Simulation summary

| Crystal | Symmetry | System | measured | Method | Remark | Result |
|---|---|---|---|---|---|---|
| cubic SrF2 | Fm-3m | +1% (110) biaxial strain, out-of-plane dimension fixed | - | GGA-PBE | - | total energy per atom referenced to zero strain 1.547 meV per atom; half-trace of the in-plane stress tensor (compression negative) 1.453 GPa |
| Si2GeN4 | P21/m | +1% strain applied along the [100] axis | - | GFN1-xTB (tight binding) | - | harmonic average of the effective mass of holes over crystal directions 2.061 mₑ; total energy per atom referenced to zero strain 0.658 meV per atom; uniaxial normal stress (compression negative) 1.788 GPa |
| strontium lanthanum gallium oxide SrLaGaO4 | I4mm | +2% strain applied along the [110] axis | - | WC | - | CBM effective mass 0.73 mₑ |
| intermetallic CaMg2Bi2 | P-3m1 | +1.5% strain applied along the [0001] axis | unstrained CaMg2Bi2 (P-3m1): volume = 29.57 Å³/atom (173 K, diffraction) | GGA-PBEsol | - | mean atomic volume 29.7 Å3/atom |
| Ca3AsPO8 | R3m | +1% strain applied along the [11-20] axis | - | HSE06@PBE | - | computed Eg 6.38 eV |
| GeSi2O6 | C2 | shear strain of +4.5% between the [010] and [100] directions | - | GW (G0W0@PBE) | - | computed smallest direct gap 7.966 eV |
| scandium gallium nitride ScGa3N4 | Pm-3m | under biaxial strain of +1% in the (110) plane | - | GFN1-xTB (tight binding) | - | softest optical mode frequency at q = 0 (negative if unstable) 98.35 cm-1 |
| InGaAlN3 | Cc | +1.6% uniaxial strain along [010] | - | GGA-PBE | - | lattice parameter a 9.884 Å; unit-cell edge length b 5.811 Å; lattice parameter c 5.312 Å; theoretical density 5.521 g/cm3; mean NN distance 1.967 Å; distance from gallium to the closest atom in its first coordination shell 1.978 Å |
| calcium titanium niobium oxide Ca2TiNbO6 | Pmm2 | - | - | SevenNet-0 (machine-learned potential) | - | softest optical mode frequency at q = 0 (negative if unstable) 78.65 cm-1 |
| intermetallic VZn3 | Pm-3m | - | - | WC | - | density of states within about 0.2 eV of the Fermi energy 0.475 states/eV per atom; average electron speed at the Fermi level 3.727 10⁵ m/s; Hill shear modulus 73.72 GPa; Hill Young's modulus EH 186.9 GPa; elastic stiffness constant C11 199.4 GPa; elastic stiffness constant C12 101.2 GPa |
| cubic AlP | - | - | - | GGA-PBE | - | relative energy vs. the wurtzite polymorph -4.03 meV per atom |
| shandite-type Rh3Pb2Se2 | - | - | - | MACE-MPA-0 (machine-learned potential) | - | heat of formation -0.33 eV atom⁻¹ |
| cadmium zinc oxide CdZn2O3 | Cm | +1% strain applied along the [010] axis | - | HSE06@PBE | - | computed smallest direct gap 1.755 eV |
| Al3NAs2 | I-4m2 | - | - | PET-OMat-S (machine-learned potential) | - | mean atomic volume 18.2 Å3/atom |
| strontium lead titanium oxide SrPbTi2O6 | Pmm2 | -2.25% (010) biaxial strain, out-of-plane dimension fixed | - | GGA-PBEsol | doubtful | CBM effective mass 0.61 mₑ |
| In3PAs2 | Imm2 | - | - | GGA-PBE | - | theoretical density 5.095 g/cm3; mean NN distance 2.617 Å; lattice parameter a 4.321 Å; unit-cell edge length b 12.97 Å; lattice parameter c 6.111 Å; mean In-site bond distance (CN = 4) 2.647 Å |
| AlB2-type TiB2 | P6/mmm | - | - | GGA-PBEsol | - | density of states within about 0.2 eV of the Fermi energy 0.129 states/eV per atom; directionally averaged bare plasma frequency 3.627 eV; unscreened plasma energy in the basal plane 3.731 eV; intraband plasma energy for polarisation parallel to the c axis 3.410 eV; ⟨ρλ⟩ (orientational average) 22.65 10⁻¹⁶ Ω m²; ρ0λ within the basal plane 20.75 10⁻¹⁶ Ω m² |
| Ti2N2O | Cmc21 | shear strain of +2.4% between the [100] and [001] directions | - | GGA-PBE | - | mean NN distance 1.859 Å; distance from titanium to the closest atom in its first coordination shell 1.825 Å; longest Ti bond length in the first coordination shell 1.933 Å |
| FeCo2CSn | P4/mmm | shear strain of +3.38% between the [001] and [110] directions | - | SevenNet-0 (machine-learned potential) | - | total energy per atom referenced to zero strain 0.867 meV per atom; τ 0.740 GPa |
| Cr2AlSbSe6 | R3 | - | - | rSCAN | doubtful: it includes the strain energy of another functional's geometry | heat of formation -0.68 eV atom⁻¹ |
| H2HgSnO4 | Pmc21 | under biaxial strain of +2% in the (001) plane | - | HSE06@PBE | - | computed smallest direct gap 1.680 eV |
| W2O3Te3 | Cmm2 | at 4 GPa | - | GGA-PBE | - | computed Eg 0.00 eV |
| ruthenium iridium oxide RuIr3O8 | R-3 | under biaxial strain of -0.8% in the (0001) plane | - | GGA-PBE | - | lattice parameter a 6.895 Å; lattice parameter c 8.554 Å; theoretical density 11.40 g/cm3; mean NN distance 1.993 Å; distance from oxygen to the closest atom in its first coordination shell 1.992 Å; longest O bond length in the first coordination shell 2.015 Å |
| tungsten molybdenum silicide W2MoSi6 | Fmmm | +1.6% strain applied along the [010] axis | - | GGA-PBE | - | density of states within about 0.2 eV of the Fermi energy 0.102 states/eV per atom; total energy per atom referenced to zero strain 4.981 meV per atom; uniaxial normal stress (compression negative) 7.248 GPa |